crystal  symmetry  theory  remark  Debye velocity vD [km/s]  maximum speed of sound in any direction [km/s]  minimum sound velocity over all directions [km/s]  Zac (polycrystalline) [MRayl]  minimum lattice thermal conductivity at 300 K (Cahill model) [W/(m K)]  measured
pyrochlore lanthanum zirconate  -  r²SCAN  -  4.29  6.99  3.74  41.7  1.14  mean speed of sound 4.126 km/s (polycrystal, 98.75% dense, ultrasonic reflection)
CsPaSe3  Pm-3m, no. 221  r2SCAN+rVV10  -  2.43  4.78  1.78  24.5  0.44  -
NaEuCu2F8  I422, no. 97  r²SCAN  -  2.81  5.65  2.31  23.7  0.91  -
Mg3SiTe  P4/nmm  r²SCAN  -  2.42  5.45  1.81  11.2  0.53  -
cubic perovskite barium ruthenate  -  r²SCAN  metallic, and in good metals electrons carry most of the heat  4.10  6.60  3.59  47.7  1.17  -
CdPoO3  Pna21, no. 33  GGA-PBEsol  -  2.17  4.55  1.37  34.5  0.70  -
EuPd3Si2  P6/mmm, no. 191  GGA-PBE  metallic, and in good metals electrons carry most of the heat  2.64  5.27  2.19  38.4  0.71  -
CsHg4Bi3  P4/mmm, no. 123  GGA-PBE  metallic, and in good metals electrons carry most of the heat  0.95  2.14  0.47  18.3  0.19  -
InGaTe2  I4/mcm, no. 140  GGA-PBEsol  -  1.88  3.36  1.52  18.6  0.37  -
RbNaCu2O4  P21/m, no. 11  r2SCAN+rVV10  -  2.09  7.68  1.31  17.1  0.72  -
NaY2CuSn2  P3m1, no. 156  GGA-PBEsol  metallic, and in good metals electrons carry most of the heat  2.88  4.54  2.46  26.6  0.62  -
Ba2Cu2ThS5  C2/m, no. 12  r²SCAN  -  2.57  4.56  1.84  22.6  0.56  -
TlCuS  P4/nmm  r²SCAN  -  1.22  2.81  0.93  17.5  0.32  -
YAlWO6  P312, no. 149  r²SCAN  -  3.96  7.50  2.99  41.5  1.22  -
RbAl2NbO6  P-31m, no. 162  r2SCAN+rVV10  -  1.86  8.42  0.74  19.7  0.90  -
O3-nickel dioxide  -  r2SCAN+U  -  1.83  8.70  1.03  24.4  1.13  -